[GW (G0W0@r²SCAN)] ordered Ga₀.₇₅Al₀.₂₅Se₀.₆₂₅S₀.₃₇₅ (P3m1), at a pressure of 2 GPa: calculated band gap = 1.8 eV
[HISS] NiCu₅Al₄ (P3m1): calculated band gap = 0.0 eV
[r²SCAN+D4] C5H10CdN4O4S2 (P212121) (remark: doubtful: the cell isn't fully relaxed): calculated band gap = 4.3 eV
[PBEsol] Pt₂Ni₃Al₅ (P2/m), +1.2% axial strain in the [001] direction: calculated band gap = 0.0 eV
[PBEsol] FePdAs (P4/nmm), fixed FePdP cell: calculated band gap = 0.0 eV
[HSE12s] Ni₃Au (I4/mmm), fixed Ni₃Cu cell: calculated band gap = 0.0 eV
[HSE06] Hf3PO (Cmcm), on the lattice of Hf3PN: calculated band gap = 0.0 eV
[WC] ordered Sc₃P₂Se₀.₅S₀.₅ (C2): calculated band gap = 0.0 eV
[PBEsol] Ag2CdSiSe2Te2 (Fmm2), -1% biaxial strain in the (001) plane: calculated band gap = 0.0 eV
[HSE03] CuAs₃O₈ (C2/m): calculated band gap = 0.5 eV
[PBEsol] MnCrF₆ (R3̄), fixed CdCrF₆ cell: calculated band gap = 0.0 eV
[rev-vdW-DF2] sulfuric anhydride (P2₁/c): calculated band gap = 5.0 eV
[rSCAN] bcc cobalt metal: calculated band gap = 0.0 eV [observed: Co (phase not stated): band gap = 0 eV (a metal, no gap)]
[GW (G0W0@HSE06)] B₄P₃As (I4̄2m), -3% axial strain in the [001] direction: calculated band gap = 1.6 eV
[HSE06] Co2NiIr2Al5 (P1), Cm order: calculated band gap = 0.0 eV
[r2SCAN] MgYAg₂ (P4/mmm): calculated band gap = 0.0 eV
[HSE06] VSiC₂ (P3m1), +0.5% axial strain in the [112̄0] direction: calculated band gap = 0.0 eV
[HISS] Cu4AlInS6 (Cm): calculated band gap = 0.0 eV
[HSE06] famatinite Cu₃SbS₄ (I4̄2m), uniaxial ε_[001] = +1%, ε_⊥ = 0 (remark: doubtful): calculated band gap = 0.4 eV [observed: unstrained Cu3SbS4 (famatinite, I-42m): band gap = 0.74 eV (298 K)]
[HSE06] Cd₃PbS₂Te₂ (R3m): calculated band gap = 1.1 eV
[PBEsol+SOC] MoCo5Si4 (P4/mmm): calculated band gap = 0.0 eV
[HSE06] W3Co2Al3 (P-62m): calculated band gap = 0.0 eV
[optB86b-vdW] Ti2Ta2Cr2C3 (C2/m): calculated band gap = 0.0 eV
[rev-vdW-DF2] germanium(IV) sulfide (P3₁21): calculated band gap = 1.7 eV [observed: GeS2 (amorphous, glass): optical gap = 3.2 eV (approximate)]
[PBEsol] TaNb2N3 (Immm), at 3 GPa: calculated band gap = 0.0 eV
[HSE06] barium metaniobate (Pmma), (010) biaxial strain, ε = +1.6%: calculated band gap = 3.2 eV [observed: unstrained BaNb2O6 (C2221): band gap = 3.77 eV (powder, diffuse reflectance)]
[HSE06] Fe₂AlB₂ (Cmmm): calculated band gap = 0.0 eV [observed: band gap = 0 eV (metallic, no gap)]
[B3LYP] Cs₂HfClBr₅ (I4mm): calculated band gap = 4.8 eV
[PBEsol] ZrMoCN (R3m), at a pressure of 3 GPa: calculated band gap = 0.0 eV
[SCAN0] ordered CoPSe₀.₇₅S₀.₂₅ (R3), (112̄0) biaxial strain, ε = +2%: calculated band gap = 2.6 eV
[OFR2] Cu₃AuAg₂Zn₈ (Pm), at a pressure of 10 GPa: calculated band gap = 0.0 eV
[WC] Mg₂SnS₄ (I4̄2m): calculated band gap = 2.4 eV [observed: Mg2SnS4 (orthorhombic, Pnma): band gap = 2.05 eV (approximate)]